DFT results

Compound & Space group & Case & Functional & Remark & Result & experiment \\
\hline
orthorhombic intermetallic TiRu6Al5 & Cmmm, No. 65 & - & HISS & - & density of states within about 0.4 eV of the Fermi level 0.483 states/eV per atom & - \\
Cu2SnTeS2 & Cc & - & DFT (PBEsol) & - & density 5.505 g/cm³; mean distance to the nearest neighbour 2.359 Å; lattice constant a 6.856 Å; lattice constant b 11.91 Å; lattice constant c 6.856 Å; β of the conventional cell 109.5 ° & - \\
Au9Sn & C2/m & (100) surface, 4.7 Å film & DFT (PBEsol) & - & density of states within about 0.2 eV of the Fermi level 0.285 states/eV per atom & - \\
triclinic Ga7InSe7Te & P1, No. 1 & - & rev-vdW-DF2 & - & lattice constant a 3.866 Å; lattice constant b 6.684 Å; lattice constant c 16.81 Å & - \\
CoPtSe4 & - & Ga substituting for Co in a sheet, 1 in 6 & BEEF-vdW & - & work function 5.81 eV & - \\
tetragonal CuIn5S4Se4 & P-42m, No. 111 & V(In) (q = 0) center (next to 2 S and 2 Se), 28-atom cell, chemical potentials of the pure elements & HSE06 hybrid DFT & doubtful: it includes the strain energy of another functional's geometry & formation energy 4.64 eV & - \\
trigonal B2F2O3Pb & P31m, No. 157 & - & rev-vdW-DF2 & - & volume 10.5 Å³ per atom & - \\
cubic intermetallic Rh3Sn & Pm-3m, No. 221 & - & DFT (PBEsol) & - & lowest optical phonon at the zone centre (negative if imaginary) 124.6 cm⁻¹ & - \\
CaPb2Br6 & C2/m & sheet, 1 layer & r2SCAN+rVV10 & - & mean electron effective mass 0.46 electron masses & - \\
triclinic Al2In2PSb3 & P1, No. 1 & As(Sb) center (site 1 of 3), substitution level 1/12 & r2SCAN meta-GGA & - & substitution energy -0.36 eV & - \\
rhombohedral AsGa7P6 & R3m, No. 160 & - & DFT-LDA & - & calculated widest gap near the Fermi level 1.241 eV; calculated gap between filled and empty levels 1.241 eV & - \\
rhombohedral potassium sodium lead bromide (KNaPb2Br6) & R3, No. 146 & Al(Pb) center (site 1 of 2), substitution level 1/6 & r2SCANh & - & calculated widest gap near the Fermi level 2.014 eV; calculated gap between filled and empty levels 0.816 eV; net spin moment of the cell 1 μB; largest spin moment on one atom 0.385 μB & - \\
Ca2AgAl7 & P4mm & neutral C interstitial, 40-atom cell & r2SCAN+SOC & - & density of states within about 0.4 eV of the Fermi level 0.290 states/eV per atom & - \\
tetragonal Br2Cl4Cs2V & I4/mmm, No. 139 & (100)-oriented surface, 11.0-Å-thick slab & HSE12s & - & calculated band gap 2.19 eV & - \\
rhombohedral intermetallic Mo2Ru4CuAl & R-3m, No. 166 & (11-20)-oriented surface, 10.6-Å-thick slab & BEEF-vdW & - & density of states within about 0.2 eV of the Fermi level 0.615 states/eV per atom & - \\
orthorhombic nickel arsenide (Ni5As2) & Ibam, No. 72 & - & r2SCAN meta-GGA & - & density of states within about 0.4 eV of the Fermi level 0.632 states/eV per atom & - \\
LaPtI & - & sheet & HSE06 hybrid DFT & - & electron affinity 3.82 eV & - \\
La2YLuO6 & R3 & neutral La vacancy (site 1 of 2), 30-atom cell, from the pure elements & BLYP & doubtful: it includes the strain energy of another functional's geometry & formation energy 11.84 eV & - \\
Fe3Ga2 & R-3m & - & PET-OMat-S (machine-learned potential) & without LO-TO splitting & highest zone-center phonon frequency 252 cm⁻¹ & - \\
RbAuSeS2 & C2/c & (010) surface, 12.4 Å film & MS0 & - & ionization potential 4.73 eV & - \\
Hf2SSe3 & Pmn21 & - & GLLB-SC & - & calculated band gap 1.35 eV & Hf2SSe3 (alloy, P-3m1): band gap = 1.35 eV (300 K, optical absorption edge) \\
orthorhombic zirconium molybdenum oxide (ZrMoO4) & Cmmm, No. 65 & - & DFT (PBEsol) & - & density of states within about 0.4 eV of the Fermi level 0.365 states/eV per atom; spin polarisation near the Fermi level 87.20 %; largest spin moment on one atom 1.228 μB & - \\
monoclinic B2Ba2ClO6Y & P2_1/m, No. 11 & - & r2SCAN meta-GGA & - & lattice constant a 6.436 Å; lattice constant b 5.309 Å; lattice constant c 11.31 Å & - \\
orthorhombic ordered Mg0.5Cd0.5S & Pmc2_1, No. 26 & - & HSE06 hybrid DFT & - & calculated widest gap near the Fermi level 3.247 eV; calculated gap between filled and empty levels 3.247 eV & - \\
HfCoGe & P4/nmm & Si substituting for Ge, 1 in 8 & r2SCAN meta-GGA & - & lattice constant a 3.776 Å; lattice constant c 6.351 Å; mean distance from the doped site to its 4 nearest neighbours 2.321 Å; change in volume per atom -0.602 % & - \\
tetragonal titanium platinum phosphide (TiPt5P) & P4/mmm, No. 123 & - & optB88-vdW & - & density of states within about 0.4 eV of the Fermi level 0.622 states/eV per atom & - \\
rhombohedral ordered MoSe1.5Te0.5 & R3m, No. 160 & V(Se) (q = 0) center (site 3 of 3), 24-atom cell, chemical potentials of the pure elements & rev-vdW-DF2 & - & formation energy 3.26 eV & - \\
rhombohedral AlAsGa4Sb4 & R3m, No. 160 & Cd(Al) center, substitution level 1/4 & r2SCAN meta-GGA & - & lattice constant a 4.280 Å; lattice constant c 52.83 Å; mean distance from the doped site to its 4 nearest neighbours 2.743 Å; change in volume per atom 0.616 % & - \\
tetragonal Ge3Ni4SiY2 & P-4m2, No. 115 & Au(Ni) center (site 2 of 3), substitution level 1/16 & r2SCAN meta-GGA & - & substitution energy 0.45 eV & - \\
orthorhombic yttrium nickel germanide (YNiGe2) & Cmcm, No. 63 & (100)-oriented surface, 6.1-Å-thick slab & DFT (PBEsol) & - & density of states within about 0.2 eV of the Fermi level 0.917 states/eV per atom & - \\
intermetallic CaPd4In2 & - & (100)-oriented film, ~12 Å thick, indexed on the ordered crystal's axes & DFT (PBEsol) & - & density of states within about 0.2 eV of the Fermi level 0.424 states/eV per atom & - \\
Lu3Sc3Se4S4 & P-1 & - & DFT (PBEsol) & - & volume 21.6 Å³ per atom & - \\